Computed values

Ge5 Si3 (#156) (uniaxial strain ∥ [0001]: -2.4%) was studied in GFN1-xTB (tight binding), where its V/N equals 23.1 A^3/atom.
Within LDA, Se1 V1 (#194) (remark: doubtful: it includes the strain energy of another functional's geometry) is found to have an energy difference ΔE vs. the rock salt (B1) structure of -206.8 meV per atom.
Sc5Ga2N7 (R-3m) was studied in PBE, where its formation enthalpy equals -1.34 eV atom⁻¹.
Ba2 Hf1 O4 (#139) (-3% axial strain along [001] at fixed cross-section) was studied in HSE06@PBE, where its theoretical electronic band gap equals 5.00 eV.
cubic perovskite AlBiO$_{3}$ was studied in r2SCAN, where its lattice constant a equals 3.757 Å, its theoretical density equals 8.890 g/cm^3, its mean NN distance equals 2.034 Å, its shortest Al–neighbor distance in the first coordination shell equals 1.879 Å and its maximum first-shell bond length around aluminum equals 1.879 Å. Experiment gives AlBiO3 (perovskite, R3c) a density of 8.201 g/cm³ (from unit-cell volume).
K1 O1 S1 Ti1 (#25) was studied in LAK, where its net magnetization equals 0.25 μ_B/atom.
rock-salt TiN (#225) (+3% equibiaxial strain in (110)) was studied in PBEsol, where its V/N equals 9.7 A^3/atom. When unstrained TiN (Fm-3m) is measured, the volume is 9.51 Å³/atom (diffraction).
Within PET-MAD-S 1.6 (machine-learned potential), Al3 As4 In2 N1 (#160) is found to have a formation enthalpy of -0.37 eV atom⁻¹.